orthorhombic BBe2HO4 [Pbca]; B3LYP; ε(0) 4.6
hexagonal Mn-Sn compound Mn3Sn [P6_3/mmc]; vdW-DF-cx; lattice constant a 5.415 Å; lattice parameter c 4.312 Å [lab value: a = 5.676, c = 4.531 Å (Powder XRD of crushed crystals)]
orthorhombic Ba2YInSe5 (barium yttrium indium selenide) [Cmc2_1]; DFT (PBEsol); lattice constant a 4.240 Å; unit cell dimension b 18.629 Å; lattice parameter c 13.156 Å [lab value: a = 4.252, b = 18.74, c = 13.271 Å (153 K, diffraction, on the paper's own axes)]
PbBiO2Cl [Cmcm], on the r2SCAN structure; TASK; calculated smallest direct gap 3.48 eV [lab value: optical gap 2.45 eV (at an unstated temperature, by diffuse reflectance, on a powder)]
ferroelectric LiO3Ta [R3c], on the r2SCAN structure; LC-ωPBE; calculated smallest direct gap 10.97 eV [lab value: smallest direct gap 4.9 eV (298 K)]
trigonal Li2ZrF6 (lithium zirconium fluoride) [P-31m]; vdW-DF-cx; lattice constant a 5.011 Å; lattice parameter c 4.667 Å [lab value: a = 4.973, c = 4.658 Å (diffraction)]
rhombohedral CuSiO3·H2O [R-3]; vdW-DF3-opt2; enthalpy of formation -1.62 eV/atom [lab value: formation enthalpy -324.8 kcal/mol for CuSiO3(H2O) (dioptase)]
stannite CdCu2Se4Sn [I-42m]; rev-vdW-DF2; lattice constant a 5.878 Å; lattice parameter c 11.530 Å [lab value: a = 5.834 Å (tetragonal)]
monoclinic EuKPSe4 [P2_1/m]; r2SCAN0; total magnetic moment per atom 1.00 μB per atom
orthorhombic Ba3Er2P4S16 [Pbcn]; HSE06 hybrid DFT; lattice constant a 19.307 Å; unit cell dimension b 10.367 Å; lattice parameter c 12.683 Å [lab value: a = 19.078, b = 10.241, c = 12.568 Å (293 K, diffraction, on the paper's own axes)]
orthorhombic CaN2Si [Pbca]; LAK; enthalpy of formation -1.35 eV/atom
gamma-Ge3N4 [Fd-3m]; HSE06+D3; calculated bandgap energy 3.57 eV
tetragonal Cr5Si3 (chromium silicide) [I4/mcm]; vdW-DF2; lattice constant a 9.211 Å; lattice parameter c 4.660 Å [lab value: a = 9.17, c = 4.636 Å (diffraction)]
Mn15Si26 [I-42d]; optB88-vdW; enthalpy of formation -0.30 eV/atom
orthorhombic Cs4GeP4Se12 [Pca2_1], on the r2SCAN+rVV10 structure; r2SCAN0; calculated smallest direct gap 2.98 eV
tetragonal Mn2Sb; r2SCAN meta-GGA; enthalpy of formation -0.17 eV/atom [lab value: formation enthalpy -7.8 kcal/mol, or -0.113 eV/atom (298 K)]
tetragonal Ge2MnNa2Se6 [I4/mcm]; vdW-DF2; lattice constant a 8.080 Å; lattice parameter c 19.764 Å [lab value: a = 7.772, c = 19.077 Å (153 K, diffraction)]
AlO(OH) [Pmn21]; B3LYP; lattice constant a 2.841 Å; unit cell dimension b 4.288 Å; lattice parameter c 4.774 Å [lab value: a = 2.83 Å (single crystal, 295 K, single-crystal X-ray diffraction, on the paper's own axes)]
cubic As2Br3Cd4 [Pa-3]; DFT-LDA; enthalpy of formation -0.44 eV/atom
monoclinic Cs2Ge3S8Zn [P2_1/c]; BEEF-vdW (remark: it relaxed far from the starting structure); enthalpy of formation -0.77 eV/atom
anatase (O2Ti); BEEF-vdW; calculated bandgap energy 2.11 eV [lab value: band gap 3.2 eV (anatase)]
3R-Cl2Zr [R3m]; r2SCANh; calculated smallest direct gap 2.09 eV
orthopyroxene GeMnO3; PBE+U; volume per atom 12.9 A^3/atom [lab value: volume 12.07 Å³/atom (diffraction)]
tetragonal Y-Ag compound YAg2 [I4/mmm]; rev-vdW-DF2; lattice constant a 3.714 Å; lattice parameter c 9.174 Å [lab value: a = 3.701, c = 9.201 Å (MoSi2 type)]